Computed values

Formula	Space group	System	Method	Remark	Magnetic moment per atom [μ_B/atom]	experimental value
TiCo	Pm-3m	-	PBE	-	0.42	-
V2TiSi2C5	R3m	with the lattice vectors of TiMo2Si2C5	vdW-DF2	-	0.07	-
Sn6WTi	C2/m	-	LDA	-	0.00	-
Mn3Li10F16	R-3m	-	r2SCAN	-	0.17	-
Fe3Lu2YO9	Cmc21	-	r2SCAN	-	0.00	-
CrRb2F6	Fm-3m	-	PBE	-	0.22	-
MoVS2Se2	P-6m2	+2.4% biaxial strain in the (0001) plane, other dimensions held	SCAN	-	0.17	-
RuZrPb2O6	Fm-3m	with the lattice vectors of Ba2ZrRuO6	PBEsol	-	0.20	-
VMnCoS4	Imma	-	PBE	-	0.98	-
AlRuLa2O6	P4/mmm	at 9 GPa	rev-vdW-DF2	-	0.00	-
AlFe8Nb3	P3m1	-	PBE	-	0.00	-
Cu2Fe15Gd2	R-3m	-	PBE+U	-	0.82	-
ZnMnTe2	R-3m	uniaxial strain ε = +1.6% along [0001]	PBEsol	-	0.93	-
cubic perovskite BaRuO3	Pm-3m	-	r2SCAN	doubtful	0.45	saturation moment per atom = 0.16 μB (3C cubic perovskite)
Cu4AlVO6	F222	-	PBE	-	0.01	-
MnCrTe2	P-3m1	-	r2SCAN	doubtful: it relaxed to a cell whose proportions differ from the given one's by over 8%	2.23	-
HfMoWTiO8	Pmmm	+2% biaxial strain in the (100) plane, other dimensions held	PBE	-	0.22	-
CuSeO4	Cmcm	uniaxial strain ε = -0.75% along [100]	PBEsol	-	0.17	-
half-Heusler BiNiTm	-	-	r2SCAN	-	0.61	-
MnCsP3O9	P-6c2	-	r2SCAN	-	0.00	-
Sb2RuFeO6	C2/m	-	r2SCAN	-	0.60	-
Sn2Co2CuAg3	Amm2	uniaxial strain ε = +3% along [100]	PBEsol	-	0.31	-
CoAg	P3m1	-1.5% biaxial strain in the (0001) plane	optB88-vdW	-	0.81	-
murashkoite (FeP)	-	+3.38% shear deformation between [010] and [001]	PBEsol	-	0.00	-